DFT results

AlGa3Ir4Ca2 (space group P-4m2), Zn substitutional on Ga (Zn_Ga) (4-fold site), on 1 of 12 sublattice sites
functional: GAM
remark: doubtful: it includes the strain energy of another functional's geometry
substitution energy: 0.92 eV

TaZn2Ga4 (space group I4/mmm)
functional: DFT (PBEsol)
density of states within about 0.4 eV of the Fermi energy: 0.359 states/eV per atom

Al4Ga4P5As3 (space group Pmm2), neutral P self-interstitial (P_i), supercell of 32 atoms
functional: optPBE-vdW
calculated width of the largest electronic gap close to E_F: 0.220 eV
calculated highest occupied to lowest unoccupied eigenvalue gap: 0.000 eV

Cu3Au-type Cu3Pd
functional: MS-PBEl
density of states within about 0.4 eV of the Fermi energy: 0.413 states/eV per atom

Ga4In3As2Sb5 (space group P1), neutral Sb-site vacancy (V_Sb) (site 4 of 5), supercell size: 28 atoms, reference: pure elements
functional: WC
remark: doubtful: it includes the strain energy of another functional's geometry
defect formation enthalpy ΔH_f: 2.32 eV

MgC2 (space group P42/mnm), Se substitutional on C (Se_C), on 1 of 32 sublattice sites
functional: evGW0@r²SCAN
remark: doubtful
calculated width of the largest electronic gap close to E_F: 1.967 eV

BiSbV2O8 (space group Pnc2)
functional: hybrid DFT (HSE06)
heat of formation: -1.96 eV per atom

GaNb2N (space group P63/mmc), Zn substitutional on Ga (Zn_Ga), doped with 12.5% zinc
functional: DFT (r2SCAN)
remark: doubtful: it relaxed to a cell whose proportions differ from the given one's by over 8%
density of states within about 0.4 eV of the Fermi energy: 0.312 states/eV per atom

Ir6Nb7(10-11) (space group R-3m), 4.5 Å thin film
functional: hybrid DFT (HSE06)
electron work function: 4.05 eV

Au2Pd6V (space group C2/m)
functional: hybrid DFT (HSE06)
calculated energy band gap: 0.00 eV

BeZnS2 (space group Pna21), (100) surface, 6.2 Å film
functional: HISS
calculated minimum direct band gap: 4.859 eV

chalcopyrite InAgTe2, Al substitutional on In (Al_In), doped with 10% aluminum
functional: hybrid DFT (HSE06)
a: 6.517 Å
c-axis length: 12.75 Å
avg. dopant–NN distance (4 neighbors): 2.644 Å
change in cell volume per atom: -1.026 %

ZnMg5Be2S8 (space group C2)
functional: DFT (PBEsol)
remark: doubtful: it relaxed to a cell whose proportions differ from the given one's by over 8%
heat of formation: -1.23 eV per atom

ZrLaSi (space group P4/nmm), Ta substitutional on Zr (Ta_Zr), on 1 of 8 sublattice sites
functional: DFT (PBEsol)
substitution energy: 0.40 eV

SnNi8La3 (space group Cm)
functional: DFT (PBEsol)
density of states within about 0.4 eV of the Fermi energy: 0.744 states/eV per atom

BaSbSe2F (space group P21/c), Rb substituting for Ba, 1 in 8
functional: r²SCAN+D3(BJ)
a: 14.25 Å
lattice constant b: 6.291 Å
c-axis length: 6.202 Å
avg. dopant–NN distance (4 neighbors): 2.813 Å
change in cell volume per atom: 0.494 %

Zn3MgSeTe3 (space group Cm)
functional: DFT (PBEsol)
bulk elastic modulus: 48 GPa

CrRbC2O6 (space group R-3), Ge substitutional on C (Ge_C), on 1 of 8 sublattice sites
functional: r²SCAN+rVV10
substitution energy: 0.93 eV

Ti4PdPt3 (space group Fmm2)
functional: DFT (r2SCAN)
heat of formation: -0.90 eV per atom

SnGe7Se8 (space group Pm), neutral Se-site vacancy (V_Se) (site 8 of 8), supercell of 32 atoms
functional: hybrid DFT (HSE06)
calculated width of the largest electronic gap close to E_F: 0.687 eV
calculated highest occupied to lowest unoccupied eigenvalue gap: 0.687 eV

double perovskite OsFeCa2O6, Ta substitutional on Os (Ta_Os), on 1 of 4 sublattice sites
functional: hybrid DFT (HSE06)
remark: doubtful
calculated width of the largest electronic gap close to E_F: 2.296 eV
calculated highest occupied to lowest unoccupied eigenvalue gap: 2.296 eV
net spin magnetization integrated over the cell: 11 Bohr magnetons
highest spin moment of any atom: 4.182 Bohr magnetons
experimental value: undoped OsFeCa2O6 (P21/c): band gap 1.2 eV

AlCoRu(001) (space group Cmcm), 10.6 Å thin film
functional: DFT (PBEsol)
density of states within about 0.2 eV of the Fermi energy: 1.077 states/eV per atom
spin polarization around the Fermi energy: -23.99 %
highest spin moment of any atom: 1.592 Bohr magnetons

MoIrO5 (space group Amm2), Ta substitutional on Ir (Ta_Ir), on 1 of 4 sublattice sites
functional: DFT (r2SCAN)
remark: doubtful: the cell isn't fully relaxed
density of states within about 0.4 eV of the Fermi energy: 0.324 states/eV per atom

Ni3Pt3Fe2 (space group Pmmm), neutral H interstitial defect (H_i), supercell size: 32 atoms, reference: pure elements
functional: DFT (r2SCAN)
defect formation enthalpy ΔH_f: 0.55 eV

NiCo3Mn4(100) (space group I4/mmm), 6.0 Å thin film
functional: hybrid DFT (HSE06)
calculated energy band gap: 0.00 eV

CoIr3Si2 (space group Pmc21), neutral Ir-site vacancy (V_Ir) (next to 8 Ir and 5 Si), supercell size: 24 atoms, reference: pure elements
functional: r²SCAN+rVV10
remark: doubtful: it includes the strain energy of another functional's geometry
defect formation enthalpy ΔH_f: 1.23 eV

ZrHf5N4O6 (space group Cm), neutral Hf-site vacancy (V_Hf) (site 4 of 5), supercell of 32 atoms
functional: DFT (PBEsol)
net spin magnetization integrated over the cell: 4 Bohr magnetons
highest spin moment of any atom: 1.092 Bohr magnetons

5H-CaAlSi (space group P-6m2), Ge substituting for Si (site 3 of 3), 1 in 20
functional: r²SCAN+SOC
remark: doubtful: it includes the strain energy of another functional's geometry
substitution energy: -0.27 eV

CuBC4N4 (space group P-43m), Ga substitutional on N (Ga_N), on 1 of 16 sublattice sites
functional: DFT (r2SCAN)
substitution energy: 4.16 eV

MnFe14Ga (space group Cmmm)
functional: DFT (r2SCAN)
a: 5.783 Å
lattice constant b: 8.177 Å
c-axis length: 8.111 Å

Al3PAs2 (space group Pm), Sb substitutional on P (Sb_P) (site 1 of 2), on 1 of 8 sublattice sites
functional: DFT (LDA)
remark: doubtful: it includes the strain energy of another functional's geometry
substitution energy: 1.11 eV

Y5GaAl4 (space group P4/mmm)
functional: HISS
density of states within about 0.2 eV of the Fermi energy: 0.296 states/eV per atom